zinc-blende GaP (F-43m) (+4.5% shear strain between [110] and [001]) was studied in r2SCAN, where its energy relative to the unstrained cell equals 9.175 meV/atom and its shear stress equals 3.189 GPa.
Within PBEsol, MoHfO4 (Cmmm) (at 8 GPa) is found to have a lattice constant a of 6.585 Å, a lattice constant b of 6.587 Å, a lattice constant c of 3.176 Å, a density of 8.159 g/cm³, a mean distance to the nearest neighbour of 2.006 Å and a mean distance from the Mo site to its 6 nearest neighbours of 2.003 Å.
Within PBE, MnSiCO (Cm) (-1.5% biaxial strain in the (001) plane) is found to have a hole mass (harmonic mean over directions) of 1.182 m_e, a largest spin moment on one atom of 4.012 μB, an energy relative to the unstrained cell of 5.788 meV/atom and a mean in-plane stress, positive in tension of -5.409 GPa.
Within PBEsol, GeSiO4 (P-421m, tetragonal) (+2% equibiaxial strain in (001), other strain components zero) is found to have a mean distance to the nearest neighbour of 1.801 Å, a shortest distance from O to its first shell of neighbours of 1.785 Å and a longest distance from O to its first shell of neighbours of 1.940 Å.
columbite CaNb2O6 was studied in LDA, where its volume equals 12.0 Å³/atom. When it is measured, the volume is 12.41 Å³/atom (diffraction).
Ga6As5Sb (Cm, monoclinic) was studied in PET-OMat-S (machine-learned potential), where its bulk modulus equals 54 GPa.
A sheet of GaTe (+6% biaxial strain in its plane) was studied in PBEsol, where its calculated smallest direct gap equals 0.917 eV.
Within r2SCAN, In2GaAlS5O (Cm) (-3.6% uniaxial strain along [010]) is found to have an energy relative to the unstrained cell of 11.03 meV/atom and a uniaxial stress, positive in tension of -5.172 GPa.